Calculated properties

* MgCNi3 (Pm-3m), -1% biaxial strain in the (001) plane: DFT (PBEsol) (remark: without LO-TO splitting) highest zone-center phonon frequency 640 cm-1
* tetragonal PdO: PET-OMAD-S (machine-learned potential) volume 12 Å³/atom; vs experiment: volume = 12.23 Å³/atom (diffraction)
* SrAlGeH (P3m1, No. 156), (0001) in-plane biaxial strain of -1%: HSE06@PBE theoretical smallest direct gap 1.868 eV
* Ag$_{2}$Ga$_{3}$ (P-3m1, No. 164): PET-OMat-S (machine-learned potential) (remark: without LO-TO splitting) highest zone-center phonon frequency 165 cm-1
* tetragonal YC$_{2}$, uniaxial strain ∥ [001]: -3%: PET-OMat-S (machine-learned potential) volume 14 Å³/atom; vs experiment: unstrained YC2 (I4/mmm): volume = 13.95 Å³/atom (diffraction)
* Rb$_{4}$I$_{3}$F (Pm-3m, No. 221): DFT-LDA (remark: doubtful) hole mass (harmonic mean over directions) 3.455 m_e
* AgAuI$_{2}$ (I4/mcm, No. 140): DFT-LDA (remark: without LO-TO splitting) highest zone-center phonon frequency 167 cm-1
* GaAlAs$_{2}$ (R-3m, No. 166): DFT (r2SCAN) volume 19 Å³/atom